We ran PET-OMAD-S (machine-learned potential) on 3C-gallium(III) phosphide and found that its mean atomic volume is 20 Å3/atom. Experiment gives it a volume of 20.24 Å³/atom (diffraction).

We ran PBEsol+D3(BJ) on InGa2N3 (space group Cm) and found that its mean atomic volume is 13 Å3/atom.

When fcc copper is calculated with PBEsol, the mean atomic volume is 11 Å3/atom. Experiment gives it a volume of 11.81 Å³/atom (diffraction).

We ran PBEsol on ZnSiSb2 (space group R3m) and found that its mean atomic volume is 27 Å3/atom.

When Sn2GePb (space group P3m1) is calculated with PBEsol, the mean atomic volume is 33 Å3/atom.

We ran optB88-vdW on 1T-tin(IV) selenide and found that its mean atomic volume is 27 Å3/atom. When it is measured, the volume is 25.64 Å³/atom (diffraction).

When zinc-blende GaN (space group F-43m) is calculated with PBE, the mean atomic volume is 12 Å3/atom. Measurements on GaN (P63mc) find a volume of 11.52 Å³/atom (diffraction).

When BiSb3Se2Te3S (space group Cm) is calculated with PBE+D3(BJ), the mean atomic volume is 29 Å3/atom.

We ran MACE-MPA-0 (machine-learned potential) on TaP4 (space group P4/mmm) and found that its mean atomic volume is 17 Å3/atom.

We ran PBE on In2GaAl2P5 (space group Cm) and found that its mean atomic volume is 23 Å3/atom.

We ran PBEsol on In2AlSb3 (space group P3m1) and found that its mean atomic volume is 33 Å3/atom.

We ran PBEsol on Pb4SnSe5 (space group I4/mmm) and found that its mean atomic volume is 28 Å3/atom.

We ran r2SCAN+rVV10 on TiSnS3Se (space group Pm) and found that its mean atomic volume is 22 Å3/atom.

When GaAlNAs (space group R3m) is calculated with PBE, the mean atomic volume is 17 Å3/atom.

When ilmenite-type MgSnO3 (space group R-3) is calculated with PBE, the mean atomic volume is 12 Å3/atom.

We ran PBE on WC-type MoN (space group P-6m2) and found that its mean atomic volume is 10 Å3/atom. In the lab, MoN (P63mc) shows a volume of 10.01 Å³/atom (diffraction).

We ran PBE on BaHfO2 (space group R3m) and found that its mean atomic volume is 21 Å3/atom.

When Sc2AlN3 (space group Cmc2_1) is calculated with SevenNet-l3i5 (machine-learned potential), the mean atomic volume is 13 Å3/atom.

When Pb2SSe (space group Pmn2_1) is calculated with PBEsol, the mean atomic volume is 27 Å3/atom.

We ran MACE-MPA-0 (machine-learned potential) on rutile stannic oxide and found that its mean atomic volume is 13 Å3/atom. Experiment gives it a volume of 11.97 Å³/atom (diffraction).

When Cd3In2GeO8 (space group Cm) is calculated with LDA, the mean atomic volume is 13 Å3/atom.

When KMo3S3 (space group P6_3/m) is calculated with PET-OMAD-S (machine-learned potential), the mean atomic volume is 21 Å3/atom.

We ran PBEsol on CaHfIrZn (space group F-43m) and found that its mean atomic volume is 18 Å3/atom.

When AuCrS2 (space group R-3m) is calculated with PET-OMat-S (machine-learned potential), the mean atomic volume is 19 Å3/atom. As measured, AuCrS2 (R3m) has a volume of 18.78 Å³/atom (diffraction).

We ran PET-OMAD-S (machine-learned potential) on In2Ga2TeSe3 (space group Fmm2) and found that its mean atomic volume is 26 Å3/atom.

We ran PBE on SbO (space group Pm-3m) and found that its mean atomic volume is 18 Å3/atom.

We ran LAK on zinc-blende aluminium phosphide (space group F-43m) and found that its mean atomic volume is 21 Å3/atom.

When WCo2 (space group Fd-3m) is calculated with PET-OMat-S (machine-learned potential), the mean atomic volume is 12 Å3/atom.

When GaYO3 (space group R-3c) is calculated with r²SCAN, the mean atomic volume is 11 Å3/atom.

When SnPbGe2Se4 (space group Pm) is calculated with LDA, the mean atomic volume is 24 Å3/atom.

We ran r²SCAN on Ag2AlInTe4 (space group C2) and found that its mean atomic volume is 32 Å3/atom.

When CoPtAl2 (space group P2_1) is calculated with MACE-MPA-0 (machine-learned potential), the mean atomic volume is 13 Å3/atom.